Q: What does r²SCAN give for Na3OCl in Pm-3m ((001) biaxial strain, ε_∥ = +2%, ε_⊥ = 0)?
A: The static dielectric constant is 20.4.

Q: What does WC give for In2TeS in R-3m?
A: The N(E) within ~0.2 eV of E_F is 0.514 states/eV per atom and the average v_F is 6.851 10⁵ m/s.

Q: What does DFT-LDA give for AgCu2In in F-43m (at 4 gigapascals)?
A: The calculated energy gap is 0.00 eV.

Task: estimate the PBE+D3(BJ) result for InGaO3 in R3c (uniaxial strain ∥ [0001]: +4.5%).
Answer: average electron effective mass 0.18 m0

Q: What does GGA-PBEsol give for TlInSeTe in Ima2 ((010) biaxial strain, ε_∥ = +2%, ε_⊥ = 0)?
A: The calculated energy gap is 0.42 eV.

Q: What does GGA-PBE give for FeCo2 in I4/mmm?
A: The lowest optical phonon frequency at Γ (imaginary shown as negative) is 151.3 1/cm.

Q: What does GGA-PBEsol give for CsNbWO6 in Imma?
A: The directionally averaged hole effective mass (harmonic mean) is 1.556 m0.

Q: What does WC give for Fe2Co3PdNi2 in Pmm2?
A: The N(E) within ~0.2 eV of E_F is 0.787 states/eV per atom, the spin polarization P close to the Fermi level is -57.94 % and the maximum spin magnetic moment on a single atom is 2.843 μ_B.

Task: estimate the GGA-PBEsol result for B1 AgBr ((111) plane strained biaxially by +0.5%).
Answer: mean atomic volume 22.9 Å³/atom
Experiment gives unstrained AgBr (Fm-3m) a volume of 24.07 Å³/atom (diffraction).

Task: estimate the GGA-PBEsol result for Ru3Ir2Co in P-3m1.
Answer: heat of formation 0.08 eV atom⁻¹

Q: What does PBE+D3(BJ) give for ordered In0.5Ga0.5S in R3m ((0001) biaxial strain, ε_∥ = +2%, ε_⊥ = 0) (remark: without LO-TO splitting)?
A: The ω_max(Γ) is 310 1/cm.

Task: estimate the MACE-MPA-0 (machine-learned potential) result for MnPtBi in P42/mmc.
Answer: G_VRH 24.73 GPa, E_VRH 67.71 GPa, stiffness matrix element C11 120.1 GPa, stiffness matrix element C12 61.81 GPa, stiffness matrix element C13 65.42 GPa and stiffness matrix element C33 155.2 GPa

Task: estimate the MACE-MPA-0+D3(BJ) (machine-learned potential) result for half-Heusler LuNiBi in F-43m ((001) plane strained biaxially by -1.5%) (remark: without LO-TO splitting).
Answer: ω_max(Γ) 177 1/cm

Task: estimate the GGA-PBEsol result for K2ClBr in R-3m (+1% biaxial strain in the (0001) plane).
Answer: average electron effective mass 0.40 m0

Q: What does GGA-PBE give for Ti2V2Pt4Al7 in I4/mmm?
A: The net spin moment is 0.18 μB per atom.

Task: estimate the GGA-PBEsol result for Ag2HOI in Pnma.
Answer: heat of formation -0.40 eV atom⁻¹

Q: What does rev-vdW-DF2 give for shandite Ni3Sn2S2 (at 5 gigapascals)?
A: The N(E) within ~0.2 eV of E_F is 0.518 states/eV per atom.

Task: estimate the PET-OMat-S (machine-learned potential) result for TiY2Ge2 in P4/mbm.
Answer: mean atomic volume 21.9 Å³/atom

Task: estimate the SevenNet-l3i5 (machine-learned potential) result for ordered Mg0.5Zn0.5O in C2/m.
Answer: energy relative to the Cmmm ordering -1.974 meV per atom

Task: estimate the revPBE result for Pb2GeS2Se in P3m1.
Answer: mean atomic volume 26.6 Å³/atom

Task: estimate the PW91 result for InAl3O6 in Cm (+1% biaxial strain in the (001) plane).
Answer: average electron effective mass 0.33 m0

Q: What does HSE06@PBE give for Ta2O5 in Cmmm (uniaxial strain ∥ [001]: -1.5%)?
A: The calculated minimum direct band gap is 4.664 eV.
As measured, unstrained Ta2O5 (Amm2) has a band gap of 4.0 eV (powder, diffuse reflectance).

Task: estimate the PBE0@PBE result for PbSnO3 in Amm2.
Answer: calculated minimum direct band gap 4.148 eV
In the lab, PbSnO3 (Fd-3m) shows a band gap of 2.8 eV (powder, UV-vis diffuse reflectance).

Task: estimate the GGA-PBEsol result for In2BAs3 in P3m1 (-0.5% uniaxial strain along [0001]).
Answer: N(E) within ~0.2 eV of E_F 0.066 states/eV per atom, E(ε) − E(0) 0.273 meV per atom and tension-positive uniaxial stress -0.662 GPa